Computed values

[PBEsol] SrC2N2Se2 [#15], -3.6% uniaxial strain along [001] (remark: doubtful): average electron effective mass = 1.41 m0
[PBEsol] Sn2Zr3Ca3C2 [#115]: heat of formation = -0.43 eV atom⁻¹
[AM05] TaWMoRu [F-43m]: heat of formation = -0.09 eV atom⁻¹
[PBE] ordered Ge0.7Si0.3 [#160], +0.5% biaxial strain in the (11-20) plane: total energy per atom referenced to zero strain = 0.429 meV atom⁻¹, mean biaxial stress (tension positive) = 0.802 GPa
[r2SCAN+D3(BJ)] PtNbTe4 [#10]: average nearest-neighbor distance at the 3-coordinate Te site = 2.755 Å
[PBE+U] CrBa3F10 [#63]: a-axis length = 11.04 Å, unit-cell edge length b = 13.42 Å, unit-cell edge length c = 5.958 Å
[rigid-ion Morse (force field)] rhombohedral BaTiO3 [R3m], +1.6% biaxial strain in the (10-10) plane (remark: doubtful): atomic volume = 13.1 Å³ per atom; vs experimental value: unstrained BaTiO3 (R3m): volume = 12.84 Å³/atom (diffraction)
[HSE06] ordered PbTe0.5S0.5 [#115] (remark: doubtful: the step to a band edge, which was taken from another method's bands, may not hold here): calculated VBM–CBM gap = 0.37 eV
[HSE06@PBE] Ga3NO3 [R-3m], -1% uniaxial strain along [11-20]: calculated VBM–CBM gap = 3.07 eV
[PW91] RuTiSr2S6 [#87]: heat of formation = -1.36 eV atom⁻¹
[r2SCAN] NbZrHfN3 [#107]: density of states within about 0.2 eV of the Fermi energy = 0.313 states/eV per atom
[PBEsol] Pd3LaB [#221]: atomic volume = 16.4 Å³ per atom; vs experimental value: volume = 15.13 Å³/atom (diffraction)
[PBEsol] ordered Cs2Zn0.5Hg0.5Cl4 [#6]: average electron effective mass = 0.78 m0
[optB88-vdW] ordered GeS0.4Se0.2Te0.4 [#107]: atomic volume = 25.5 Å³ per atom
[PBEsol] Ta3VO10 [Amm2]: heat of formation = -2.66 eV atom⁻¹
[HSEsol] FePS3 [C2/m], +2.25% biaxial strain in the (001) plane: net spin moment = 0.80 Bohr magnetons per atom
[PBEsol] alpha-cristobalite-like carbon dioxide, -3.6% biaxial strain in the (001) plane: average electron effective mass = 0.85 m0
[PBEsol] Ti3WSi4 [#6], +1% uniaxial strain along [100]: d_max from Si to its first coordination shell = 2.731 Å, mean ε_trans = -0.263 %
[PET-OMat-S (machine-learned potential)] Mo2Ti [#139] (remark: without LO-TO splitting): highest phonon wavenumber at q = 0 (without LO–TO splitting) = 252 cm-1
[r2SCAN+D3(BJ)] AlB3As4 [#44], at 4.5 GPa: d_max from As to its first coordination shell = 2.119 Å, change in cell volume = -4.110 %
[LAK] K2SbNbO6 [#25] (remark: doubtful: it includes the strain energy of another functional's geometry): heat of formation = -2.31 eV atom⁻¹
[PBE] NiCo3Si4 [R3]: heat of formation = -0.57 eV atom⁻¹
[r2SCAN] ordered In0.2Ga0.2Al0.6N [#160], -1% biaxial strain in the (0001) plane: harmonic average of the effective mass of holes over crystal directions = 0.719 m0
[PET-OMat-S (machine-learned potential)] PtCoGeSi [#6]: atomic volume = 14.4 Å³ per atom
[GFN1-xTB (tight binding)] Co4NiSi10 [C2/m], +1.6% uniaxial strain along [001]: atomic volume = 13.9 Å³ per atom
[PBEsol] TiSiC2 [#160], +1.6% uniaxial strain along [0001], other dimensions held: calculated VBM–CBM gap = 1.19 eV
[PBE+D3(BJ)] rock salt rubidium chloride [#225]: atomic volume = 35.7 Å³ per atom; vs experimental value: volume = 35.63 Å³/atom (diffraction)
[PBEsol] Sn2PNCl2, free-standing 2D crystal (remark: doubtful): ionisation energy = 5.70 eV
[PBE+D3(BJ)] TaWAs2Cl2 [P-6m2]: compression modulus = 59 GPa
[PBE] ordered Ge0.625Sn0.375 [#156], -3% biaxial strain in the (11-20) plane: atomic volume = 27.3 Å³ per atom
[LDA] FeI3O9 [#173] (remark: not the ground state; doubtful: it relaxed to a cell whose proportions differ from the given one's by over 8%): net spin moment = 0.38 Bohr magnetons per atom
[PBE] simple cubic arsenic: atomic volume = 20.4 Å³ per atom; vs experimental value: As (R-3m): volume = 21.52 Å³/atom (299 K, diffraction)